Task: estimate the HISS result for UCo4Sn in F-43m (+1.5% uniaxial strain along [111]).
Answer: density of states within about 0.2 eV of the Fermi level 0.473 states/eV per atom, energy relative to the unstrained cell 2.170 meV/atom and uniaxial stress, positive in tension 3.449 GPa

Q: What does DFT (r2SCAN) give for ZrCu in Pm-3m (uniaxially strained by +4.5% along [111])?
A: The density of states within about 0.2 eV of the Fermi level is 1.425 states/eV per atom, the mean Fermi velocity is 2.821 10⁵ m/s, the energy relative to the unstrained cell is 9.908 meV/atom and the uniaxial stress, positive in tension is 3.996 GPa.

Q: What does DFT (PBEsol) give for ScBi2TiO6 in R3 (in the TiBi2FeO6 lattice)?
A: The density of states within about 0.2 eV of the Fermi level is 0.421 states/eV per atom, the elastic constant C11 is 166.0 GPa, the elastic constant C12 is 222.4 GPa, the elastic constant C13 is 121.8 GPa, the elastic constant C33 is 136.6 GPa and the elastic constant C44 is 60.81 GPa.

Task: estimate the OFR2 result for rock-salt GaSb.
Answer: density of states within about 0.2 eV of the Fermi level 0.556 states/eV per atom and mean Fermi velocity 11.27 10⁵ m/s

Task: estimate the DFT (r2SCAN) result for Ge2Hg2STe3 in P4/mmm (in the Ge2Sn2STe3 lattice).
Answer: density of states within about 0.2 eV of the Fermi level 0.243 states/eV per atom

Q: What does DFT-LDA give for Ni4Rh in I4/m?
A: The density of states within about 0.2 eV of the Fermi level is 1.647 states/eV per atom, the spin polarisation near the Fermi level is -34.05 % and the largest spin moment on one atom is 0.655 μB.

Task: estimate the optB88-vdW result for NiSrO2 in P4/mmm.
Answer: density of states within about 0.2 eV of the Fermi level 0.643 states/eV per atom, mean Fermi velocity 2.364 10⁵ m/s, spin polarisation near the Fermi level -54.70 % and largest spin moment on one atom 0.395 μB

Q: What does SCAN give for SnAgAs in R-3m?
A: The density of states within about 0.2 eV of the Fermi level is 0.278 states/eV per atom.

Q: What does r2SCAN+SOC give for Au6TiY in Pmm2?
A: The density of states within about 0.2 eV of the Fermi level is 0.480 states/eV per atom.

Q: What does DFT (PBEsol) give for IrSr6O in P-31m?
A: The density of states within about 0.2 eV of the Fermi level is 0.656 states/eV per atom, the shear modulus (Hill average) is 7.33 GPa, the Young's modulus (Hill average) is 19.36 GPa, the elastic constant C11 is 30.45 GPa, the elastic constant C12 is 9.15 GPa and the elastic constant C13 is 7.26 GPa.

Q: What does PBEsol+SOC give for ZrIrGa5 in P4/mmm?
A: The density of states within about 0.2 eV of the Fermi level is 0.387 states/eV per atom.

Task: estimate the hybrid DFT (HSE06) result for GaInFe6B in P-6 (in the ferromagnetic phase).
Answer: density of states within about 0.2 eV of the Fermi level 0.250 states/eV per atom, spin polarisation near the Fermi level -20.65 % and largest spin moment on one atom 3.016 μB

Q: What does DFT (PBEsol) give for TlGeTe3 in P21/m (under an applied pressure of 1 GPa) (remark: doubtful: the cells may differ in a second way, such as a distortion that only some of them made, so their differences needn't come from the stated change)?
A: The density of states within about 0.2 eV of the Fermi level is 0.382 states/eV per atom.

Q: What does DFT (r2SCAN) give for CaMn2Sb2 in P-3m1 (on the lattice of CaMn2Bi2)?
A: The density of states within about 0.2 eV of the Fermi level is 0.269 states/eV per atom, the spin polarisation near the Fermi level is -69.52 % and the largest spin moment on one atom is 4.424 μB.
Measurements on CaMn2Sb2 (P-3m1) find an ordered moment of 3.38 μB (for Mn, by neutron diffraction, on a powder, where another study found 2.8 μB).

Q: What does DFT (r2SCAN) give for PbZnSi4N2 in P-6m2?
A: The density of states within about 0.2 eV of the Fermi level is 0.357 states/eV per atom.

Q: What does DFT (r2SCAN) give for CoCuLaP2 in I-4m2 (remark: doubtful: it relaxed to a cell whose proportions differ from the given one's by over 8%)?
A: The density of states within about 0.2 eV of the Fermi level is 0.668 states/eV per atom.

Q: What does DFT (PBEsol) give for NiCo3 in I4/mmm?
A: The density of states within about 0.2 eV of the Fermi level is 1.015 states/eV per atom, the spin polarisation near the Fermi level is -71.51 % and the largest spin moment on one atom is 1.698 μB.

Task: estimate the DFT (PBEsol) result for A15 V3Pt in Pm-3n (-3% uniaxial strain along [111], other dimensions held).
Answer: density of states within about 0.2 eV of the Fermi level 1.373 states/eV per atom, energy relative to the unstrained cell 14.38 meV/atom and uniaxial stress, positive in tension -11.50 GPa

Q: What does hybrid DFT (HSE06) give for HfTi2Cr2N5 in R3m (+0.8% biaxial strain in the (0001) plane)?
A: The density of states within about 0.2 eV of the Fermi level is 0.162 states/eV per atom, the spin polarisation near the Fermi level is -14.82 %, the largest spin moment on one atom is 2.597 μB, the energy relative to the unstrained cell is 2.278 meV/atom and the mean in-plane stress, positive in tension is 4.654 GPa.

Task: estimate the DFT (r2SCAN) result for TaCaO2 in C2/m.
Answer: density of states within about 0.2 eV of the Fermi level 0.235 states/eV per atom and mean Fermi velocity 6.683 10⁵ m/s

Task: estimate the rev-vdW-DF2 result for CoNiCl6 in P-31m.
Answer: density of states within about 0.2 eV of the Fermi level 0.490 states/eV per atom, spin polarisation near the Fermi level 98.67 % and largest spin moment on one atom 0.733 μB

Task: estimate the rVV10+SOC result for Zn2CuPdEu4 in P-6m2 (remark: doubtful).
Answer: density of states within about 0.2 eV of the Fermi level 2.093 states/eV per atom

Q: What does WC give for PtNiW2 in Pmmm?
A: The density of states within about 0.2 eV of the Fermi level is 0.727 states/eV per atom and the mean Fermi velocity is 3.726 10⁵ m/s.

Task: estimate the DFT (r2SCAN) result for Ru9Al in P-6m2 (-0.5% biaxial strain in the (11-20) plane).
Answer: density of states within about 0.2 eV of the Fermi level 0.760 states/eV per atom, energy relative to the unstrained cell 1.415 meV/atom and mean in-plane stress, positive in tension -3.181 GPa

Task: estimate the DFT (PBEsol) result for NiPtCoFe in Pmmm (biaxial ε_∥ = +0.5%, (001) plane).
Answer: density of states within about 0.2 eV of the Fermi level 0.764 states/eV per atom, spin polarisation near the Fermi level -41.18 %, largest spin moment on one atom 2.854 μB, energy relative to the unstrained cell 0.618 meV/atom and mean in-plane stress, positive in tension 1.652 GPa

Task: estimate the DFT-LDA result for CoPtMnGe in F-43m.
Answer: density of states within about 0.2 eV of the Fermi level 1.027 states/eV per atom, mean Fermi velocity 2.558 10⁵ m/s, spin polarisation near the Fermi level -55.07 % and largest spin moment on one atom 3.249 μB

Q: What does TASK give for As4Te3 in R-3m?
A: The density of states within about 0.2 eV of the Fermi level is 0.065 states/eV per atom.

Task: estimate the DFT (r2SCAN) result for K2IrBr6 in Fm-3m.
Answer: density of states within about 0.2 eV of the Fermi level 0.883 states/eV per atom

Task: estimate the hybrid DFT (HSE06) result for ZnAg2La4Mg in R-3m.
Answer: density of states within about 0.2 eV of the Fermi level 0.927 states/eV per atom

Task: estimate the DFT (PBEsol) result for Ba4Pt in Pm-3m (+0.75% biaxial strain in the (001) plane).
Answer: density of states within about 0.2 eV of the Fermi level 0.765 states/eV per atom, energy relative to the unstrained cell 0.731 meV/atom and mean in-plane stress, positive in tension 0.309 GPa

Q: What does WC give for Cu3Pt2Co in Pmmm (+1.5% (001) biaxial strain, out-of-plane dimension fixed)?
A: The density of states within about 0.2 eV of the Fermi level is 0.724 states/eV per atom, the spin polarisation near the Fermi level is -50.04 % and the largest spin moment on one atom is 1.919 μB.

Q: What does OFR2 give for Ni5IrTaTi in Pmm2 (remark: doubtful)?
A: The density of states within about 0.2 eV of the Fermi level is 0.360 states/eV per atom.